First-principles data

Task: estimate the r²SCAN result for LaIrGe3 (I4mm).
Answer: room-temperature resistivity 25.8 μΩ cm

Task: estimate the PBEsol result for Li2SrAg2 (I4/mmm).
Answer: room-temperature resistivity 11.7 μΩ cm

Task: estimate the r²SCAN result for Sc3Ti2N5 (I4/mmm).
Answer: room-temperature resistivity 52.5 μΩ cm

As measured, PdAu (alloy, Fm-3m) has a resistivity of 23.53 μΩ cm (293 K, recommended value from a critical evaluation of measurements).
Task: estimate the r²SCAN result for PdAu (P-6m2).
Answer: room-temperature resistivity 5.7 μΩ cm

Task: estimate the PBEsol result for TiTa2NbB4 (Pmm2).
Answer: room-temperature resistivity 12.4 μΩ cm

Q: What does PBEsol give for Sc2AsSe (R-3m)?
A: The room-temperature resistivity is 18.0 μΩ cm.

Task: estimate the PBEsol result for CaIr2Si2 (I4/mmm).
Answer: room-temperature resistivity 11.6 μΩ cm

Task: estimate the PBEsol result for MgPd2Zn (P4/mmm).
Answer: room-temperature resistivity 4.0 μΩ cm

Task: estimate the r²SCAN result for Pt4ZnInSi (P4/mmm).
Answer: room-temperature resistivity 5.8 μΩ cm

Task: estimate the PBEsol result for RhSb (Pnma).
Answer: room-temperature resistivity 29.8 μΩ cm

Q: What does PBEsol give for Pd2BeZn (P4/mmm)?
A: The room-temperature resistivity is 4.8 μΩ cm.

Task: estimate the r²SCAN result for La2Cu2I (P-6m2).
Answer: room-temperature resistivity 88.2 μΩ cm

Task: estimate the r²SCAN result for ZrGeSi (Cmcm).
Answer: room-temperature resistivity 20.5 μΩ cm

Task: estimate the r²SCAN result for cubic Laves phase LaPt2.
Answer: room-temperature resistivity 27.9 μΩ cm

Task: estimate the r²SCAN result for Ti2Zn2GaAl3 (Cmmm).
Answer: room-temperature resistivity 7.6 μΩ cm

Task: estimate the PBEsol result for KPd3HgSe2 (R-3m).
Answer: room-temperature resistivity 10.7 μΩ cm

Task: estimate the r²SCAN result for BaPd2As2 (P4/mmm).
Answer: room-temperature resistivity 27.6 μΩ cm

Q: What does PBEsol give for Zr6N (R-3)?
A: The room-temperature resistivity is 72.6 μΩ cm.

Q: What does PBEsol give for YSiH (Cmcm)?
A: The room-temperature resistivity is 16.2 μΩ cm.

Task: estimate the r²SCAN result for Lu2PtN2 (I4/mmm).
Answer: room-temperature resistivity 18.4 μΩ cm

Task: estimate the r²SCAN result for CaAg5P (P4/nmm).
Answer: room-temperature resistivity 9.8 μΩ cm

Q: What does r²SCAN give for LiOs2Be7Si2 (R3m)?
A: The room-temperature resistivity is 23.8 μΩ cm.

Task: estimate the r²SCAN result for Y2P (R-3m).
Answer: room-temperature resistivity 37.9 μΩ cm

Q: What does r²SCAN give for RaNi2Ge (P6_3/mmc)?
A: The room-temperature resistivity is 23.9 μΩ cm.

Q: What does r²SCAN give for RbRuAs (P4/nmm)?
A: The room-temperature resistivity is 34.8 μΩ cm.

Q: What does PBEsol give for niggliite (PtSn)?
A: The room-temperature resistivity is 7.7 μΩ cm.

Q: What does r²SCAN give for LaCuSb2 (P4/nmm)?
A: The room-temperature resistivity is 41.7 μΩ cm.

Q: What does PBEsol give for Hf2CS MAX phase (P6_3/mmc)?
A: The room-temperature resistivity is 12.2 μΩ cm.

Task: estimate the r²SCAN result for Ca4Rh3H12 (Im-3m).
Answer: room-temperature resistivity 3.8 μΩ cm

Task: estimate the PBEsol result for Zn2AlSiP4 (I-42m).
Answer: room-temperature resistivity 40.5 μΩ cm

Task: estimate the r²SCAN result for NiCuSn2 (P-3m1).
Answer: room-temperature resistivity 6.8 μΩ cm

Q: What does r²SCAN give for Zr3SiN (Cmcm)?
A: The room-temperature resistivity is 31.9 μΩ cm.